Simulation summary

crystal; symmetry; system; expt.; method; calculated band gap [eV]
tetragonal NbSn2; I4/mcm; (101)-oriented surface, 4.3 Å film; bulk NbSn2 (Fddd): band gap = 0 eV (a metal, no gap); DFT (LDA); 0.00